DFT results

Within r2SCAN+rVV10, Tl3Bi2O4Br3 (P4/mmm) is found to have an average volume per atom of 21.5 Å3/atom.
LiMn₂AgAs₂ (P4₂22) was studied in r2SCAN meta-GGA, where its net magnetization equals 0.00 μB per atom.
La₄Cr₃Ru₃O₁₈ (P3̄) was studied in r2SCAN meta-GGA, where its formation energy from the elements equals -2.44 eV atom⁻¹.
Within r2SCAN meta-GGA, CaCu5-type LaNi₅ is found to have an average volume per atom of 14.0 Å3/atom. In experiments on it, the volume is 14.46 Å³/atom (diffraction).
IrSI (Pnma) was studied in r2SCAN+rVV10, where its average volume per atom equals 24.0 Å3/atom.
LiMnO2 (C2/c) was studied in r2SCAN+U, where its net magnetization equals 0.00 μB per atom.
Within HSE06 hybrid DFT, ZrCuSiAs-type LaMnAsO is found to have a calculated smallest direct gap of 1.77 eV. When LaMnAsO (P4/nmm) is measured, the band gap is 1.0 eV (approximate).
Within r2SCAN meta-GGA, CoBeB2 (Pmc21) is found to have a ρ of 5.07 g/cm^3, an atomisation energy per atom of 5.32 eV atom⁻¹ and a DOS at E_F of 0.40 per eV per atom.